DFT-HSE06 predicts that sodalite-type SiO2 has a calculated least direct gap of 7.17 eV. As measured, SiO2 (P42/mnm) has an optical gap of 8.75 eV (single crystal, 290 K, optical absorption threshold).

r²SCAN+U gives BaPbCdF6 (space group P3m1) a calculated least direct gap of 4.96 eV.

DFT-HSE06 gives CuAuGa2S4 (space group I-4) a calculated least direct gap of 1.63 eV and a calculated band gap with spin-orbit coupling of 1.58 eV.

DFT-HSE06 gives Cs2AgInCl6 double perovskite (space group Fm-3m) a calculated least direct gap of 2.37 eV and a calculated band gap with spin-orbit coupling of 2.35 eV.

r²SCAN+rVV10 predicts that PdIn2O4 (space group P21/c) has a calculated least direct gap of 1.50 eV.

DFT-HSE06 gives BaSnF6 (space group R-3) a calculated least direct gap of 7.84 eV.

HSEsol gives the lead platinum tin oxide Pb3Pt2Sn5O20 (space group Cmmm, no. 65) a calculated least direct gap of 1.78 eV, a calculated band gap with spin-orbit coupling of 1.66 eV, a density of 8.89 g/cm³ and an energy above competing phases of 34 meV/atom.

DFT-HSE06 predicts that BaLu2O4 (space group Pnma) has a calculated least direct gap of 4.69 eV and a calculated band gap with spin-orbit coupling of 4.67 eV.

DFT-HSE06 predicts that the lanthanum aluminum oxide La3AlO6 (space group Cmc21, no. 36) has a calculated least direct gap of 5.89 eV, a calculated band gap with spin-orbit coupling of 5.84 eV, a density of 5.79 g/cm³ and an energy above competing phases of 20 meV/atom.

DFT-HSE06 predicts that RbBe2ScAl6V2O18 (space group R-3m) has a calculated least direct gap of 4.37 eV.

DFT-HSE06 gives Cu2Ga2Te3Se (space group C2, no. 5) a calculated least direct gap of 1.32 eV and a calculated band gap with spin-orbit coupling of 1.13 eV.

DFT-HSE06 gives monoclinic Ag2CO3 a calculated least direct gap of 2.65 eV.

DFT-HSE06 gives Li2AgAsS4 (space group I-4) a calculated least direct gap of 2.64 eV and a calculated band gap with spin-orbit coupling of 2.64 eV.

DFT-HSE06 gives GdLuSiO5 (space group P21/c, no. 14) a calculated least direct gap of 6.53 eV.

DFT-HSE06 gives needle-like SrHfSe3 a calculated least direct gap of 1.78 eV and a calculated band gap with spin-orbit coupling of 1.58 eV.

DFT-HSE06 gives the gallium zirconium niobium oxide GaZrNbO6 (space group P321, no. 150) a calculated least direct gap of 4.78 eV.

DFT-HSE06 predicts that B-type Lu2O3 has a calculated least direct gap of 5.74 eV. Experimentally, Lu2O3 (Ia-3) has a band gap of 5.79 eV (optical spectra).

DFT-HSE06 gives W2As4Te3Se (space group R3m, no. 160) a calculated least direct gap of 1.34 eV and a calculated band gap with spin-orbit coupling of 0.78 eV.

DFT-HSE06 predicts that AgBOS (space group P21, no. 4) has a calculated least direct gap of 2.41 eV and a calculated band gap with spin-orbit coupling of 2.40 eV.

DFT-HSE06 gives the indium tantalum nitride InTaN2 (space group Pbca, no. 61) a calculated least direct gap of 1.33 eV and a calculated band gap with spin-orbit coupling of 1.26 eV.

DFT-HSE06 predicts that the barium aluminum tantalum oxide Ba2AlTaO6 (space group Fm-3m, no. 225) has a calculated least direct gap of 5.18 eV.

DFT-HSE06 gives Be3Al2Si3As8 (space group P-4, no. 81) (nonmagnetic calculation) a calculated least direct gap of 1.66 eV and a density of 4.00 g/cm³.

DFT-HSE06 gives the gallium telluride Ga2Te3 (space group I-42d, no. 122) a calculated least direct gap of 1.27 eV.

DFT-HSE06 gives the magnesium beryllium sulfide MgBe3S4 (space group P3m1, no. 156) a calculated least direct gap of 4.38 eV, a density of 2.39 g/cm³ and an energy above competing phases of 114 meV/atom.

DFT-HSE06 gives Mo3HSF23 (space group I4mm, no. 107) a calculated least direct gap of 4.78 eV.

DFT-HSE06 gives the barium tin oxide BaSn2O5 (space group P-1, no. 2) a calculated least direct gap of 4.37 eV, a calculated band gap with spin-orbit coupling of 4.29 eV, a density of 5.78 g/cm³ and an energy above competing phases of 17 meV/atom.

DFT-HSE06 predicts that MgGeP2 (space group I-42d, no. 122) has a calculated least direct gap of 2.11 eV. In experiments on MgGeP2 (sphalerite, F-43m), the band gap is 2.0 eV.

DFT-HSE06 predicts that MgTe (space group P-3m1) has a calculated least direct gap of 2.70 eV and a calculated band gap with spin-orbit coupling of 2.54 eV. When MgTe (F-43m) is measured, the band gap is 3.5 eV (quoted in the Experimental column of Table 1) and the band gap is 3.6 eV.

DFT-r2SCAN gives KAg3Mg4P4O16 (space group P63, no. 173) a calculated least direct gap of 2.14 eV.

DFT-HSE06 predicts that SrBiO2Cl (space group Cmcm) has a calculated least direct gap of 4.65 eV. As measured, it has a band gap of 3.5 eV (powder).

DFT-HSE06 predicts that Hg(NO3)2 (space group Pa-3, no. 205) has a calculated least direct gap of 3.83 eV and a calculated band gap with spin-orbit coupling of 3.80 eV.

r²SCANh gives the calcium beryllium antimonide Ca2BeSb2 (space group I-42d, no. 122) a calculated least direct gap of 1.29 eV, a calculated band gap with spin-orbit coupling of 0.71 eV, a density of 4.24 g/cm³ and an energy above competing phases of -18 meV/atom.